{"compound": "calcium carbide Ca4C3", "space_group": "P2/m", "method": "r²SCAN", "volume [Å³ per atom]": 22}
{"compound": "CrNb3Se8", "space_group": "R3m", "method": "r2SCAN+rVV10", "volume [Å³ per atom]": 22}
{"compound": "bismuth platinum sulfide BiPtS3", "space_group": "P3", "method": "r2SCAN+rVV10", "volume [Å³ per atom]": 22}
{"compound": "Ru-Ir compound Ru3Ir", "space_group": "Pm-3m", "method": "r²SCAN", "volume [Å³ per atom]": 14}
{"compound": "beryllium aluminum oxide Be15Al4O21", "space_group": "Cm", "method": "PBE0", "volume [Å³ per atom]": 7}
{"compound": "tungsten nickel phosphide WNi3P4", "space_group": "P21/c", "method": "r2SCAN+rVV10", "volume [Å³ per atom]": 13}
{"compound": "SbAs", "space_group": "P2/m", "method": "r2SCAN+rVV10", "volume [Å³ per atom]": 27, "observed": "SbAs (R-3m): volume 25.35 Å³/atom (diffraction)"}
{"compound": "gadolinium molybdenum oxide GdMoO3", "space_group": "Pnma", "method": "r2SCAN+U", "volume [Å³ per atom]": 13}